| crystal | space group | case | expt. | method | remark | result |
|---|---|---|---|---|---|---|
| tetragonal Au2CoSnS4 | I-42m, No. 121 | - | - | AM05 | - | near-Fermi-level density of states (DOS, window half-width ≈ 0.2 eV) 0.635 states/eV per atom |
| rhombohedral Sn3SiGe | R3m, No. 160 | - | - | PBEsol+D3 | doubtful: it includes the strain energy of another functional's geometry | formation energy referenced to the R3m phases of Sn3Ge2 and Sn3Si2 3.248 meV/atom |
| Y2LaCu | P4mm | - | - | PBEsol | - | elastic-constant Debye temperature T_D 212.8 K |
| trigonal NbMoS3Se | P3m1, No. 156 | - | - | r2SCAN+D3(BJ) | - | near-Fermi-level density of states (DOS, window half-width ≈ 0.2 eV) 0.480 states/eV per atom |
| CaIrSn | P4/nmm | - | - | HSE06 | - | volume 23 Å³/atom |
| monoclinic TiZrSnS6 | Cm, No. 8 | (001)-plane biaxial strain: -0.8% | - | HSE06+D3(BJ) | - | calculated electronic band gap 1.0 eV |
| tetragonal ZnAl2SnP4 | I-42m, No. 121 | lattice parameters set to ZnAl2SnAs4 values | - | HSE06 | - | calculated E_g^dir 1.953 eV |
| monoclinic NbVB8 | C2/m, No. 12 | - | - | HSE06 | - | E_form -0.2 eV atom⁻¹ |
| hcp nickel | P63/mmc, No. 194 | - | Ni (Fm-3m): volume = 10.94 Å³/atom (diffraction) | BLYP | - | volume 11 Å³/atom |
| TaNbV2O10 | Amm2 | - | - | PBEsol+U | - | volume 15 Å³/atom |
| rhombohedral Zn4S2SeTe | R3m, No. 160 | - | - | PBEsol | without LO-TO splitting | highest phonon wavenumber at q = 0 (without LO–TO splitting) 328 1/cm |
| monoclinic CsRbPb2F6 | Pm, No. 6 | - | - | TASK | doubtful | CBM effective mass 1.31 mₑ |
| Mg4STe3 | R3m | - | - | r2SCAN | - | volume 31 Å³/atom |
| cubic Cs3SeO4H | P-43m, No. 215 | - | - | HSE06 | - | volume 26 Å³/atom |
| EuNi3 | R-3m | - | - | HSE06 | - | net spin moment 2.1 μ_B/atom |
| Cs2Ge2O3 | R-3m | - | - | MACE-MPA-0 (machine-learned potential) | without LO-TO splitting | highest phonon wavenumber at q = 0 (without LO–TO splitting) 638 1/cm |